Calculated properties

[r2SCAN meta-GGA] Lu12FeTa3O28 in C2: density ρ = 9.51 g/cm³, decomposition energy (negative if stable) = 8 meV/atom, cohesive energy per atom = 7.15 eV atom⁻¹
[r2SCAN+rVV10] Sr2Mg(BO3)2 in C2/m: magnetization M = 0.0 Bohr magnetons per atom
[r2SCAN meta-GGA] Li2SrSnSe4 in I-42m: ion-clamped dielectric constant (r²SCAN) = 5.39
[r2SCAN meta-GGA] Hf2NbGe2 in P4/mbm: shear modulus = 101 GPa, Young's modulus = 249 GPa
[r2SCAN meta-GGA] Ca4Sb2Te in I-42d: magnetization M = 0.0 Bohr magnetons per atom
[r2SCAN meta-GGA] V5B6 in Cmmm: volume per atom = 9 A^3/atom
[HSE06 hybrid DFT] eitelite Na2Mg(CO3)2: computed min. direct gap = 6.73 eV
[r2SCAN meta-GGA] YMn2C2 in Fddd: magnetization M = 0.0 Bohr magnetons per atom
[r2SCAN+rVV10] CuAlTe2 in I-42d: shear modulus = 27 GPa, Young's modulus = 70 GPa
[r2SCAN+U+rVV10] K2MnCl2F4 in I4/mmm (remark: the magnetic order is undecided): magnetization M = 0.0 Bohr magnetons per atom
[r2SCAN+rVV10] BiTeSe in C2/m: magnetization M = 0.0 Bohr magnetons per atom
[r2SCAN+rVV10] Ba2In5As5 in Pnma: volume per atom = 28 A^3/atom; vs expt.: volume = 28.03 Å³/atom (293 K, diffraction)